Computed values

1. Ti2TaW6 (space group C2/m): MS2 density of states within about 0.2 eV of the Fermi level 0.829 states/eV per atom
2. BaPtSi3 (space group I4mm), -4.5% biaxial strain in the (001) plane: revTPSS density of states within about 0.2 eV of the Fermi level 0.273 states/eV per atom, energy relative to the unstrained cell 50.83 meV/atom, mean in-plane stress, positive in tension -9.772 GPa
3. rhombohedral Ga3Rh4Zr (space group R-3m, #166), +2% equibiaxial strain in (0001): DFT-LDA density of states within about 0.2 eV of the Fermi level 0.620 states/eV per atom
4. MnFe3Te4 (space group P-42m): r2SCAN meta-GGA density of states within about 0.2 eV of the Fermi level 0.672 states/eV per atom, spin polarisation near the Fermi level 17.43 %, largest spin moment on one atom 3.952 μB
5. Zr3Ga4 (space group Immm), -1% biaxial strain in the (001) plane: DFT (PBEsol) density of states within about 0.2 eV of the Fermi level 0.471 states/eV per atom, energy relative to the unstrained cell 3.111 meV/atom, mean in-plane stress, positive in tension -2.571 GPa
6. tetragonal Ni2Mo3Nb3 (space group P4mm, #99): HSE06 hybrid DFT density of states within about 0.2 eV of the Fermi level 0.662 states/eV per atom, shear modulus (Hill average) 71.93 GPa, Young's modulus (Hill average) 194.3 GPa, elastic constant C11 315.9 GPa, elastic constant C12 152.2 GPa, elastic constant C13 179.5 GPa
7. monoclinic Ni4PtFe (space group C2/m, #12), applied [001]–[010] shear of +1.8%: BEEF-vdW density of states within about 0.2 eV of the Fermi level 0.810 states/eV per atom, spin polarisation near the Fermi level -60.46 %, largest spin moment on one atom 2.852 μB
8. ReCoSi (space group P-62m): LDA (VWN) density of states within about 0.2 eV of the Fermi level 0.869 states/eV per atom
9. cubic Mn4N (space group Pm-3m, #221), ε_[111] = +1.6%, uniaxial: mTASK density of states within about 0.2 eV of the Fermi level 0.704 states/eV per atom, spin polarisation near the Fermi level -0.29 %, largest spin moment on one atom 3.864 μB [measured: unstrained Mn4N (Pm-3m): ordered moment 0.9 μB (for Mn, face-centre site)]
10. hexagonal InNiY (space group P-62m, #189), ε_biax = +3% in the (10-10) plane, all other strains zero: r2SCAN meta-GGA density of states within about 0.2 eV of the Fermi level 0.785 states/eV per atom, mean in-plane stress, positive in tension 5.321 GPa
11. tetragonal Ga2CuPtSr (space group P4/nmm, #129), +1% equibiaxial strain in (001): r2SCAN meta-GGA (remark: doubtful) density of states within about 0.2 eV of the Fermi level 0.456 states/eV per atom
12. tetragonal PdMn (space group P4/mmm, #123): PBEsol+SOC (remark: not the ground state; doubtful: the average over energy may be far from the value at the Fermi level itself, and can even change the other way) density of states within about 0.2 eV of the Fermi level 0.494 states/eV per atom
13. orthorhombic Sc2PSe (space group Pmmn, #59): DFT (PBEsol) density of states within about 0.2 eV of the Fermi level 0.324 states/eV per atom, shear modulus (Hill average) 62.78 GPa, Young's modulus (Hill average) 154.4 GPa, Poisson's ratio (Hill average) 0.230, longitudinal speed of sound in a polycrystal 6.386 km/s, transverse speed of sound in a polycrystal 3.783 km/s
14. cubic InIr2Sc (space group Fm-3m, #225): HSE06 hybrid DFT density of states within about 0.2 eV of the Fermi level 0.085 states/eV per atom
15. Ti3Nb2C4 (space group C2/m), -3.6% biaxial strain in the (010) plane, other dimensions held: r2SCAN meta-GGA density of states within about 0.2 eV of the Fermi level 0.327 states/eV per atom, energy relative to the unstrained cell 60.51 meV/atom, mean in-plane stress, positive in tension -24.87 GPa
16. SrCu2Si2 (space group I4/mmm), at 16 GPa: DFT (PBEsol) density of states within about 0.2 eV of the Fermi level 0.300 states/eV per atom
17. Cr3Si (space group Fm-3m): optB86b-vdW density of states within about 0.2 eV of the Fermi level 0.885 states/eV per atom, mean Fermi velocity 2.784 10⁵ m/s, spin polarisation near the Fermi level -2.13 %, shear modulus (Hill average) 87.30 GPa, Young's modulus (Hill average) 230.5 GPa, elastic constant C11 281.7 GPa [measured: Cr3Si (Pm-3n): shear modulus 137 GPa, Young's modulus 351 GPa]
18. hexagonal Ni2Au3Ca (space group P6/mmm, #191), at the lattice parameters of BaAu3Ni2: vdW-DF-cx density of states within about 0.2 eV of the Fermi level 0.742 states/eV per atom, largest spin moment on one atom 0.000 μB
19. cubic NiCo (space group Pm-3m, #221): HSE06 hybrid DFT density of states within about 0.2 eV of the Fermi level 0.605 states/eV per atom, spin polarisation near the Fermi level -63.23 %, largest spin moment on one atom 2.151 μB [measured: NiCo (Fm-3m): ordered moment 1.8 μB (for Co, neutron diffraction)]
20. tetragonal AgMn2Ta3 (space group P4/mmm, #123): vdW-DF2 density of states within about 0.2 eV of the Fermi level 0.672 states/eV per atom
21. orthorhombic CuO2F (space group C222_1, #20): SG4 density of states within about 0.2 eV of the Fermi level 0.140 states/eV per atom
22. Ni2In-type FeMnGe (space group P6_3/mmc, #194): BEEF-vdW density of states within about 0.2 eV of the Fermi level 1.260 states/eV per atom, spin polarisation near the Fermi level -53.46 %, largest spin moment on one atom 2.835 μB
23. orthorhombic Ag3Sb2 (space group Ibam, #72): r2SCAN meta-GGA density of states within about 0.2 eV of the Fermi level 0.411 states/eV per atom
24. cubic AlCo7 (space group Fm-3m, #225), +0.75% equibiaxial strain in (001): r2SCAN meta-GGA density of states within about 0.2 eV of the Fermi level 0.643 states/eV per atom, spin polarisation near the Fermi level -56.54 %, largest spin moment on one atom 1.895 μB